Within PBE, MgZn2O3 [P3m1] is found to have a lattice constant a of 3.291 Å, a lattice constant c of 15.73 Å, a density of 4.571 g/cm³ and a mean distance to the nearest neighbour of 1.997 Å.
Within PBEsol, 2H-AuAlO2 [P63/mmc] is found to have a calculated smallest direct gap of 1.777 eV.
Within PBEsol, nickel monogermanide [Pnma, #62] (in the NiSi lattice) is found to have a density of states within about 0.2 eV of the Fermi level of 0.259 states/eV per atom.
Hg7S2Se5 [R3m] was studied in PBE, where its density equals 7.435 g/cm³, its mean distance to the nearest neighbour equals 2.669 Å, its lattice constant a equals 4.380 Å, its lattice constant c equals 75.14 Å and its mean distance from the Hg site to its 4 nearest neighbours equals 2.683 Å.
A two-dimensional crystal of SnPbSSe (+2.25% in-plane biaxial strain) was studied in LDA, where its mean distance to the nearest neighbour equals 2.630 Å, its height between the outermost atoms equals 2.718 Å, its shortest distance from Sn to its first shell of neighbours equals 2.543 Å and its longest distance from Sn to its first shell of neighbours equals 2.543 Å.
Within PBE, FeCoPtNi [Pmmm, #47] (-1% axial strain in the [010] direction) is found to have a net moment of 1.38 μB/atom. When unstrained FeCoPtNi (alloy, Fm-3m) is measured, the saturation moment per atom is 1.452 μB (50 K, isothermal magnetization).
Hf₂S₃O [P2₁, #4] (-0.8% equibiaxial strain in (100)) was studied in PET-MAD-S 1.6 (machine-learned potential), where its volume equals 18.6 Å³/atom.
Ta₃NbIr₄ [I4/mmm, #139] was studied in PBE, where its energy of formation equals -0.58 eV/atom.
Within PBEsol+U, CuCrSnS₄ [Imma, #74] (under +4.5% shear between [100] and [001]) is found to have a net moment of 0.00 μB/atom.
Within rSCAN, β-cuprous iodide [P6₃mc, #186] (remark: doubtful: it includes the strain energy of another functional's geometry) is found to have an energy relative to the P-3m1 structure of 3.18 meV/atom.
Within PBEsol, Ti₃CuAl₂ [P2/m, #10] (under +2.25% shear between [001] and [010]) is found to have a mean distance to the nearest neighbour of 2.713 Å, a shortest distance from Cu to its first shell of neighbours of 2.706 Å and a longest distance from Cu to its first shell of neighbours of 2.859 Å.
Within r²SCAN+SOC, Bi3As5 [R3m] (remark: doubtful) is found to have a density of states within about 0.2 eV of the Fermi level of 0.082 states/eV per atom.
PbZn5S3Se3 [P3m1] was studied in PBE, where its mean electron mass equals 0.88 m_e.
Within PBE, indium monobismuthide [Immm, #71] (-1% axial strain in the [100] direction) is found to have a calculated band gap of 0.00 eV.
tungsten monophosphide [P6̄m2, #187] was studied in PET-OMAD-S (machine-learned potential) (remark: without LO-TO splitting), where its top optical phonon equals 405 cm-1.
HfZrN₂ [C2/m, #12] (chemically ordered, R3̄m) was studied in PBE, where its density of states within about 0.4 eV of the Fermi level equals 0.300 states/eV per atom.
AlB2-type TaB2 [P6/mmm] was studied in PET-OMAD-S (machine-learned potential), where its lowest optical phonon at the zone centre (negative if imaginary) equals 389.0 cm⁻¹.
Sc₂InAlO₆ [R3, #146] (ordered R3 structure with 23% unlike-atom pairs) was studied in PBE (remark: doubtful: it includes the strain energy of another functional's geometry), where its energy relative to the R3 order with 46% unlike pairs equals 9.265 meV/atom.
KLaO₂ [R3̄m, #166] (+1.2% equibiaxial strain in (101̄0)) was studied in LDA, where its calculated band gap equals 3.56 eV.
Within PBE, Y₃In₅N₈ [Cmm2, #35] (under biaxial strain of +2.4% in the (001) plane, other dimensions fixed) (remark: doubtful) is found to have a hole mass (harmonic mean over directions) of 0.543 m_e.
Within PBE, Pd₄ZnPb [P6̄m2, #187] is found to have an energy of formation of -0.28 eV/atom.
Within PBE, W3MoSe4Te4 [P3m1] (-1% biaxial strain in the (0001) plane) is found to have a calculated smallest direct gap of 0.499 eV.
Within PBEsol, HfTiV2O8 [Pm] (+2.4% biaxial strain in the (010) plane, other dimensions held) is found to have a largest spin moment on one atom of 0.916 μB.
Within PBEsol, 6H-germanium carbide (initial symmetry P63mc) is found to have an energy of formation of 0.36 eV/atom.